Task: estimate the r2SCAN meta-GGA result for Be3PbS3Se in P3m1.
Answer: effective mass of electrons 1.10 m_0

Q: What does evGW0@r²SCAN give for CaGe3S4 in Pm?
A: The calculated energy band gap is 1.1 eV.

Q: What does PET-OMAD-S (machine-learned potential) give for InCdBiCl6 in P312?
A: The volume per atom is 31 Å3/atom.

Q: What does AM05 give for TiNiCuAl in F-43m?
A: The volume per atom is 13 Å3/atom.

Q: What does TM give for cadmium monoxide in Fm-3m (biaxially strained by +1.6% in the (001) plane)?
A: The volume per atom is 13 Å3/atom.
In the lab, unstrained CdO (Fm-3m) shows a volume of 12.94 Å³/atom (diffraction).

Task: estimate the r2SCAN meta-GGA result for Ba2ZrSnO6 in P4/mmm (remark: doubtful).
Answer: directionally averaged hole effective mass (harmonic mean) 1.406 m_0

Task: estimate the HSE03+SOC result for SnSTe in P63mc.
Answer: calculated energy band gap 0.0 eV

Task: estimate the HSE06 hybrid DFT result for CsRbLi4BiSb in Pmm2.
Answer: calculated lowest direct bandgap 0.990 eV

Task: estimate the SevenNet-l3i5 (machine-learned potential) result for BaSr3AsBiO in I4mm.
Answer: bulk modulus B_0 36 GPa

Task: estimate the DFT-LDA result for ordered Sr0.5Ca0.5Cu in Amm2.
Answer: formation energy per atom 0.0 eV/atom

Task: estimate the DFT (PBEsol) result for FeAgNi in I4mm (lattice parameters set to FeRhNi values) (remark: without LO-TO splitting).
Answer: highest Γ-point phonon frequency 302 cm⁻¹

Task: estimate the DFT (PBEsol) result for ordered LiAlSi0.25Ge0.75 in P-43m.
Answer: speed of sound (shear waves, polycrystal) 4.127 km/s and Θ_D (elastic) 521.5 K

Q: What does r2SCAN meta-GGA give for BaPdSi2Ge in Fmm2?
A: The calculated energy band gap is 0.0 eV.

Q: What does vdW-DF give for NaAgF2 in P6_3/mmc?
A: The lowest optical phonon frequency at Γ (imaginary shown as negative) is 44.39 cm⁻¹.

Q: What does HSE06 hybrid DFT give for Ag2CdZrS4 in I-42m (biaxially strained by -1% in the (100) plane)?
A: The c-axis lattice parameter is 11.62 Å, the density ρ is 4.588 g/cm^3, the avg. NN distance r_NN is 2.472 Å, the shortest S–X distance (X in the first shell) is 2.419 Å, the d_max from S to its first coordination shell is 2.568 Å and the strain perpendicular to the (100) plane is 1.484 %.

Q: What does DFT (PBEsol) give for ordered YInSe0.5S2.5 in P1?
A: The isotropic shear modulus μ (Hill approximation) is 19.07 GPa, the Young's modulus E in the Hill approximation is 52.48 GPa, the highest Γ-point phonon frequency of the simulation cell is 315.4 cm⁻¹, the energy of mixing ΔE_mix (reference states: YInSe3 and YInS3, both in space group R3c) is 2.908 meV atom⁻¹, the Poisson's ratio (Hill) is 0.376 and the aggregate compressional wave velocity V_P is 4.631 km/s.

Q: What does PET-MAD-S 1.6 (machine-learned potential) give for SnSi2 in I4_1/amd (biaxially strained by +0.8% in the (110) plane)?
A: The volume per atom is 25 Å3/atom.

Q: What does DFT-LDA give for Ba2SrO3 in Immm?
A: The effective mass of electrons is 0.47 m_0.

Task: estimate the sX-LDA result for Li2AlF5 in P4/mmm (remark: doubtful: the cell isn't fully relaxed).
Answer: calculated lowest direct bandgap 8.501 eV and directionally averaged hole effective mass (harmonic mean) 2.394 m_0

Q: What does SevenNet-l3i5 (machine-learned potential) give for La3YSc4Sb4 in I4mm?
A: The speed of sound (shear waves, polycrystal) is 2.011 km/s and the Θ_D (elastic) is 220.7 K.

Task: estimate the DFT (PBEsol) result for Hf2SiO in P63/mmc.
Answer: elastic stiffness c33 279.5 GPa, elastic stiffness c44 114.3 GPa, Poisson's ratio (Hill) 0.288, aggregate compressional wave velocity V_P 5.034 km/s, speed of sound (shear waves, polycrystal) 2.746 km/s and Θ_D (elastic) 375.8 K

Task: estimate the optPBE-vdW result for CaTlInBr4 in Cm.
Answer: calculated energy band gap 2.9 eV

Q: What does rVV10 give for YSc3Ga2N6 in P2/m?
A: The calculated lowest direct bandgap is 0.435 eV.

Q: What does PET-OMat-S (machine-learned potential) give for NbSi3CGe3 in R3m?
A: The elastic stiffness c44 is 20.98 GPa, the Poisson's ratio (Hill) is 0.344, the aggregate compressional wave velocity V_P is 5.506 km/s, the speed of sound (shear waves, polycrystal) is 2.688 km/s and the Θ_D (elastic) is 334.3 K.